- In2Sb2S3Te3 (P2/m): optB88-vdW (remark: doubtful) DOS within ~0.2 eV of EF 0.262 states/eV per atom
- TiWS2Se2 (P-3m1), +0.5% biaxial strain in the (0001) plane: rVV10 DOS within ~0.4 eV of EF 0.312 states/eV per atom, energy relative to the unstrained structure 0.657 meV atom⁻¹, ⟨σ∥⟩ (tension positive) 1.005 GPa
- In₂AlN₃ (P3m1): r²SCAN V/N 13.8 Å³/atom
- TaSb2PO10 (Fmmm), at 8 GPa: GGA-PBEsol theoretical bandgap 1.90 eV
- K₂TaCl₆ (Fm3̄m): MACE-MPA-0 (machine-learned potential) V/N 29.1 Å³/atom; vs experiment: volume = 27.72 Å³/atom (293 K, diffraction)
- SnSiAs₂ (I4̄2d): PET-MAD-S 1.6 (machine-learned potential) C11 97.35 GPa, C12 71.06 GPa, C13 32.52 GPa, C33 42.16 GPa, C44 15.83 GPa
- Ti₂TaAl (P4/mmm): EAM (force field) (remark: doubtful: it relaxed to a cell whose proportions differ from the given one's by over 8%) Voigt–Reuss–Hill shear modulus 30.99 GPa, VRH Young's modulus 84.00 GPa, C11 109.3 GPa, C12 84.18 GPa, C13 93.10 GPa, C33 116.7 GPa
- Ti₄PbSiC₂ (P6̄m2): MS1 DOS within ~0.2 eV of EF 0.401 states/eV per atom